Calculated properties

[r2SCAN+rVV10] WSi2(101)/InP(110) interface: closest atomic contact across the interface = 2.22 Å, interface dipole potential step ΔV = 0.919 eV
[r2SCAN with HSE06 band edges] V5Si3/Si(110) metal-semiconductor junction: n-type Schottky barrier = 0.538 eV, p-type Schottky barrier = 0.581 eV
[r2SCAN+rVV10 with HSE06 band edges] I-42d ZnGeAs2(110) on P-4m2 Si3Ge(112) [diamond structure (110)]: valence-band edge of the film above that of the substrate = -0.0102 eV, conduction-band edge of the film above that of the substrate = 0.186 eV
[r2SCAN+rVV10] SrF2(111)/rhombohedral InSe(0001) interface, fit 2: work of separation per unit area = 0.205 J/m2, closest atomic contact across the interface = 3.02 Å, interface dipole potential step ΔV = 0.0918 eV
[r2SCAN+rVV10 with HSE06 band edges] CsO(011)/CsPbF3(100) heterointerface: valence-band edge of the film above that of the substrate = 1.20 eV, conduction-band edge of the film above that of the substrate = 1.67 eV
[r2SCAN+rVV10] P63/mmc Cr2AlC(0001) on Fm-3m LiF(100) (remark: this method failed a lab check: work of separation): work of separation per unit area = 0.395 J/m2
[DFT (r2SCAN)] HfSi (hafnium monosilicide) (No. 63): volume per atom = 16.9 Å³/atom; vs experimental value: HfSi (Pnma): volume = 16.97 Å³/atom (diffraction)
[r2SCAN+rVV10] Cs(110)/NbP(101) interface: closest atomic contact across the interface = 3.20 Å, contact potential difference (CPD) = -3.33 eV